Calculated properties

Zn2As2O7 (C2/c)
functional: r²SCAN
computed electronic band gap: 2.82 eV

Ta2MnAl3(12-32) surface (R-3m)
functional: r²SCAN
surface formation energy: 2.29 J/m^2

CuHgBeAlTe4 (I-4)
functional: r²SCAN
Young's modulus of elasticity: 66 GPa

BaZn2As2 (P-3m1)
functional: HSE
computed electronic band gap: 1.00 eV
measured: BaZn2As2 (tetragonal ThCr2Si2-type (beta), I4/mmm): band gap = 0.23 eV (ceramic, four-probe dc conductivity)

potassium metagallate (I-42d)
functional: r²SCAN
shear modulus μ: 31 GPa
Young's modulus of elasticity: 80 GPa

In7GeCAs7S32(100) surface (P1)
functional: r2SCAN+rVV10
surface formation energy: 0.41 J/m^2

Mg9In2O12 (C2/m)
functional: r²SCAN
magnetic moment per atom: 0.00 μB per atom

holmium dititanate (Fd-3m), no spin
functional: r²SCAN
crystal density: 7.02 g/cm3
measured: Ho2Ti2O7 (Fd-3m): density = 6940 kg/m³, or 6.94 g/cm³